When In2Ga3P5 in R3m is calculated with r²SCAN, the mass density is 4.399 g cm⁻³, the mean nearest-neighbour (NN) spacing is 2.405 Å, the unit-cell edge length a is 3.980 Å, the unit cell dimension c is 48.99 Å and the mean P-site bond distance (CN = 4) is 2.443 Å. We ran PBE on GaAlN$_2$ in P3m1, trigonal and found that its mass density is 4.623 g cm⁻³ and its mean nearest-neighbour (NN) spacing is 1.922 Å. When Mo$_2$PtCo in P3m1, trigonal is calculated with r²SCAN, the mass density is 12.72 g cm⁻³, the mean nearest-neighbour (NN) spacing is 2.658 Å, the unit-cell edge length a is 2.744 Å, the unit cell dimension c is 8.927 Å and the mean Pt-site bond distance (CN = 12) is 2.731 Å. We ran PBE on Ge$_6$SnSe$_7$ in I4/mmm, tetragonal and found that its mass density is 5.524 g cm⁻³, its mean nearest-neighbour (NN) spacing is 2.706 Å, its unit-cell edge length a is 4.058 Å, its unit cell dimension c is 40.43 Å and its mean Ge-site bond distance (CN = 6) is 2.868 Å. When ScB4N5 in R3m is calculated with PBE, the mass density is 3.595 g cm⁻³, the mean nearest-neighbour (NN) spacing is 1.608 Å, the unit-cell edge length a is 2.697 Å, the unit cell dimension c is 34.80 Å and the mean Sc-site bond distance (CN = 4) is 1.994 Å. When 3C-SiC in F-43m (-1% biaxial strain in the (001) plane) is calculated with PBE, the mass density is 3.213 g cm⁻³, the mean nearest-neighbour (NN) spacing is 1.888 Å, the d$_{min}$(C–first shell) is 1.888 Å, the longest C bond length in the first coordination shell is 1.888 Å and the strain component in the direction normal to (001) is 0.657 %. In the lab, unstrained SiC (β, F-43m) shows a density of 3.2 g/cm³ (powder). When Sr$_2$NbTiO$_6$ in P4/mmm, tetragonal is calculated with PBEsol, the mass density is 5.502 g cm⁻³, the mean nearest-neighbour (NN) spacing is 2.123 Å, the unit-cell edge length a is 3.962 Å, the unit cell dimension c is 7.920 Å and the mean Nb-site bond distance (CN = 6) is 1.985 Å. When Ga$_4$P$_2$AsSb in R3m, rhombohedral is calculated with PBE, the mass density is 4.697 g cm⁻³, the mean nearest-neighbour (NN) spacing is 2.439 Å, the unit-cell edge length a is 4.063 Å, the unit cell dimension c is 39.87 Å and the mean Ga-site bond distance (CN = 4) is 2.492 Å. We ran PBE+D3(BJ) on InGaTe$_2$ in P-6m2, hexagonal and found that its mass density is 5.602 g cm⁻³, its mean nearest-neighbour (NN) spacing is 2.694 Å, its unit-cell edge length a is 4.191 Å, its unit cell dimension c is 17.14 Å and its mean Te-site bond distance (CN = 3) is 2.773 Å. When K$_{10}$N$_3$I in P-6m2, hexagonal is calculated with PBEsol, the mass density is 1.832 g cm⁻³, the mean nearest-neighbour (NN) spacing is 2.887 Å, the unit-cell edge length a is 10.37 Å, the unit cell dimension c is 5.446 Å and the mean I-site bond distance (CN = 6) is 3.973 Å. We ran PBE on YAl$_2$N$_3$ in Immm, orthorhombic and found that its mass density is 4.741 g cm⁻³, its mean nearest-neighbour (NN) spacing is 2.080 Å, its unit-cell edge length a is 3.044 Å, its cell parameter along the b axis is 4.619 Å, its unit cell dimension c is 9.211 Å and its mean Al-site bond distance (CN = 6) is 2.165 Å. We ran r²SCAN on InTlAlAs3 in Cm and found that its mass density is 5.840 g cm⁻³, its mean nearest-neighbour (NN) spacing is 2.529 Å, its unit-cell edge length a is 14.07 Å, its cell parameter along the b axis is 4.240 Å, its unit cell dimension c is 6.017 Å and its β angle of the conventional unit cell is 115.3 degrees. We ran PBE on GeSn$_5$N$_8$ in Pm, monoclinic and found that its mass density is 5.690 g cm⁻³, its mean nearest-neighbour (NN) spacing is 1.998 Å, its unit-cell edge length a is 8.697 Å, its cell parameter along the b axis is 3.408 Å, its unit cell dimension c is 8.802 Å and its β angle of the conventional unit cell is 119.5 degrees. When TlGa$_2$Sb$_3$ in I-4m2, tetragonal is calculated with PBE, the mass density is 5.977 g cm⁻³, the mean nearest-neighbour (NN) spacing is 2.744 Å, the unit-cell edge length a is 4.510 Å, the unit cell dimension c is 19.37 Å and the mean Sb-site bond distance (CN = 4) is 2.775 Å. When Ca$_4$Li$_2$PbBi in R-3m, rhombohedral is calculated with PBE, the mass density is 4.221 g cm⁻³, the mean nearest-neighbour (NN) spacing is 3.309 Å, the unit-cell edge length a is 5.478 Å, the unit cell dimension c is 26.81 Å and the mean Li-site bond distance (CN = 14) is 3.576 Å. We ran PBEsol on Cu$_2$AuIn in F-43m, cubic and found that its mass density is 11.89 g cm⁻³, its mean nearest-neighbour (NN) spacing is 2.710 Å, its unit-cell edge length a is 6.258 Å and its mean In-site bond distance (CN = 8) is 2.710 Å. When WRe3Se2Te6 in P3m1 is calculated with rev-vdW-DF2, the mass density is 9.476 g cm⁻³, the mean nearest-neighbour (NN) spacing is 2.655 Å, the unit-cell edge length a is 3.552 Å, the unit cell dimension c is 26.71 Å and the mean Re-site bond distance (CN = 6) is 2.645 Å. We ran PBEsol on HfSi in Cmmm, orthorhombic and found that its mass density is 10.04 g cm⁻³, its mean nearest-neighbour (NN) spacing is 2.719 Å, its unit-cell edge length a is 3.864 Å, its unit cell dimension c is 3.827 Å and its mean Hf-site bond distance (CN = 12) is 2.910 Å. In the lab, HfSi (Pnma) shows a density of 10.28 g/cm³ (X-ray). We ran PBEsol on K$_2$TaSbO$_6$ in P4/mmm, tetragonal and found that its mass density is 6.271 g cm⁻³, its mean nearest-neighbour (NN) spacing is 2.153 Å, its unit-cell edge length a is 3.988 Å, its unit cell dimension c is 7.940 Å and its mean Sb-site bond distance (CN = 6) is 1.992 Å. When PbAl$_2$SnO$_6$ in P-3m1, trigonal is calculated with PBE+D3(BJ), the mass density is 6.448 g cm⁻³, the mean nearest-neighbour (NN) spacing is 1.941 Å, the unit-cell edge length a is 3.435 Å, the unit cell dimension c is 12.00 Å and the mean Sn-site bond distance (CN = 6) is 2.151 Å. When PtPd3SiGe3 in Pm is calculated with PBE, the mass density is 9.687 g cm⁻³, the mean nearest-neighbour (NN) spacing is 2.499 Å, the unit-cell edge length a is 5.790 Å, the cell parameter along the b axis is 3.603 Å, the unit cell dimension c is 6.247 Å and the β angle of the conventional unit cell is 90.03 degrees. We ran rev-vdW-DF2 on AlBNP in P-6m2, hexagonal and found that its mass density is 2.638 g cm⁻³, its mean nearest-neighbour (NN) spacing is 2.115 Å, its unit-cell edge length a is 3.901 Å, its unit cell dimension c is 3.953 Å and its mean Al-site bond distance (CN = 3) is 2.069 Å. We ran PBEsol on Co$_2$Pt$_3$Al$_5$ in Cmmm, orthorhombic and found that its mass density is 10.54 g cm⁻³, its mean nearest-neighbour (NN) spacing is 2.511 Å, its unit-cell edge length a is 4.152 Å, its cell parameter along the b axis is 20.71 Å, its unit cell dimension c is 3.072 Å and its mean Pt-site bond distance (CN = 8) is 2.619 Å. When Li$_3$Si in Pm-3m, cubic is calculated with PBEsol, the mass density is 1.355 g cm⁻³, the mean nearest-neighbour (NN) spacing is 2.767 Å, the unit-cell edge length a is 3.913 Å and the mean Li-site bond distance (CN = 12) is 2.767 Å. When cubic double perovskite Rb₂KBiF₆ is calculated with PBEsol, the mass density is 4.149 g cm⁻³, the mean nearest-neighbour (NN) spacing is 2.494 Å, the unit-cell edge length a is 9.485 Å and the mean Bi-site bond distance (CN = 6) is 2.247 Å. Experimentally, Rb2KBiF6 (Fm-3m) has a = 9.369 Å (diffraction). We ran PBE on gamma′-Fe4C in Pm-3m (+1.6% uniaxial strain along [110]) and found that its mass density is 7.320 g cm⁻³, its mean nearest-neighbour (NN) spacing is 2.032 Å, its d$_{min}$(Fe–first shell) is 1.877 Å, its longest Fe bond length in the first coordination shell is 2.703 Å and its average Poisson strain is -0.642 %. We ran PBE on YNi$_2$Ge$_2$ in I4/mmm, tetragonal and found that its mass density is 7.166 g cm⁻³, its mean nearest-neighbour (NN) spacing is 2.516 Å, its unit-cell edge length a is 4.071 Å, its unit cell dimension c is 9.830 Å and its mean Y-site bond distance (CN = 16) is 3.168 Å. In the lab, it shows a = 4.043, c = 9.763 Å (CeAl2Ga2 type). We ran PBEsol on TiRu2NiSi4 in Pm and found that its mass density is 6.487 g cm⁻³, its mean nearest-neighbour (NN) spacing is 2.376 Å, its unit-cell edge length a is 5.654 Å, its cell parameter along the b axis is 3.006 Å, its unit cell dimension c is 6.341 Å and its β angle of the conventional unit cell is 90.19 degrees. When W$_6$AlSiC$_4$ in P-6m2, hexagonal is calculated with PBEsol, the mass density is 13.80 g cm⁻³, the mean nearest-neighbour (NN) spacing is 2.220 Å, the unit-cell edge length a is 3.057 Å, the unit cell dimension c is 17.93 Å and the mean radius of the first coordination shell around the tungsten site is 2.146 Å. We ran PBEsol on cubic GaP ((110)-plane biaxial strain: +2%) and found that its mass density is 4.044 g cm⁻³, its mean nearest-neighbour (NN) spacing is 2.366 Å, its d$_{min}$(Ga–first shell) is 2.366 Å, its longest Ga bond length in the first coordination shell is 2.389 Å and its strain component in the direction normal to (110) is -0.992 %. In the lab, unstrained GaP (zinc blende, F-43m) shows a density of 4.138 g/cm³. We ran PBEsol on CdSnSSe in R3m, rhombohedral and found that its mass density is 6.165 g cm⁻³, its mean nearest-neighbour (NN) spacing is 2.794 Å, its unit-cell edge length a is 4.048 Å, its unit cell dimension c is 19.49 Å and its mean Cd-site bond distance (CN = 6) is 2.782 Å. We ran r²SCAN on Bi$_2$RuAlO$_6$ in R-3, rhombohedral and found that its mass density is 9.131 g cm⁻³, its mean nearest-neighbour (NN) spacing is 2.025 Å, its unit-cell edge length a is 5.612 Å, its unit cell dimension c is 12.84 Å and its mean Ru-site bond distance (CN = 6) is 2.073 Å.